DFT results

formula  symmetry  system  method  remark  result  experimental value
orthorhombic Rh7Zn5B3  Pmma  -  PBEsol  -  plasma frequency ωp 3.8 eV; square root of the mean-square Fermi velocity 0.47 ×10⁶ m/s; sum of the spin-up and spin-down DOS at the Fermi energy 0.30 per eV per atom; electron-phonon coupling parameter λep 0.21; transport electron-phonon coupling constant 0.21; phonon energy at which the cumulative transport electron-phonon coupling reaches half its total 17 meV  -
L12 Fe3Ga  Pm-3m  -  r2SCAN  -  average vibrational frequency of the iron atoms 211 cm^-1; average vibrational frequency of the gallium atoms 189 cm^-1  -
hexagonal SrZnOS  P63mc  T = 300 K  r2SCAN  -  median mean free path of heat-carrying phonons 30 nm; median phonon group velocity (heat-carrying modes) 2.6 km/s; median τ of heat-carrying phonons 9.9 ps  -
rhombohedral Li2ZrTeO6  R3  -  r2SCAN  -  high-frequency dielectric constant 3.97; phonon contribution to the static permittivity 15.7; real part of the refractive index 1.99; birefringence δ 0.041; sub-gap reflectivity R 0.110; electronic polarizability volume 12.7 Å³ per formula unit  -
Cu2ZnSnSe2S2  Fmm2  -  r2SCAN  -  mean on-site force constant Φii of Cu 62 N/m; mean on-site force constant Φii of Zn 94 N/m; mean on-site force constant Φii of Sn 186 N/m; mean on-site force constant Φii of Se 135 N/m; mean on-site force constant Φii of S 140 N/m  -
tetragonal InBi  P4/nmm  -  r²SCAN+SOC  The undoped crystal's own electrons and holes change the coefficient by 10 μV/K or more up to 10²⁰ per cm³ at 300 K, up to 10²¹ at 600 K and up to 10²¹ at 900 K, and the second set's often at heavier doping and lower temperature too. Those values hang on the overlap, and on giving electrons and holes the same relaxation time. r2SCAN can close a real gap. HSE06 gives these bands no gap  S_undoped(300 K) with DOS scattering 18 uV/K; S_undoped(600 K) with DOS scattering 19 uV/K; S_undoped(900 K) with DOS scattering 20 uV/K  -
TlFeBr4  Pnna  -  r²SCAN+U+rVV10 and HSE06  -  high-frequency dielectric constant 4.04; phonon contribution to the static permittivity 4.45; real part of the refractive index 2.01; birefringence δ 0.128; sub-gap reflectivity R 0.113; electronic polarizability volume 23.6 Å³ per formula unit  -
hexagonal Sr6GaN5  P63/mcm  -  r²SCAN+SOC  The undoped crystal's own electrons and holes change the coefficient by 10 μV/K or more up to 10¹⁹ per cm³ at 600 K and up to 10²⁰ at 900 K, and the second set's often at heavier doping and lower temperature too. Those values, of which some even have their sign reversed, hang on the gap, and on giving electrons and holes the same relaxation time. r2SCAN usually makes a gap too narrow. HSE06 gives these bands a gap of 1.17 eV  S_undoped(300 K) with DOS scattering -895 uV/K; S_undoped(600 K) with DOS scattering -450 uV/K; S_undoped(900 K) with DOS scattering -295 uV/K  -
orthorhombic ScNbCo2Bi2  Pmn21  T = 300 K  r2SCAN  -  κL along a 11 W/m·K; b-axis lattice thermal conductivity 9.6 W/m·K; c-axis phonon thermal conductivity kph 12 W/m·K  -
BaIn2O4  P21/m  -  r2SCAN  -  minimum In–O interatomic distance 2.15 Å; minimum Ba–O interatomic distance 2.68 Å  -
rhombohedral MnGe(BO3)2  R-3  T = 300 K  r²SCAN+U  -  phonon frequency below which 50% of the heat is carried 99 cm^-1; phonon frequency below which 90% of the heat is carried 238 cm^-1  -
monoclinic Li2MnO3  -  -  r²SCAN+U  -  formation energy per atom -2.20 eV/atom  formation enthalpy = -1230 kJ/mol (powder, quoted experimental value)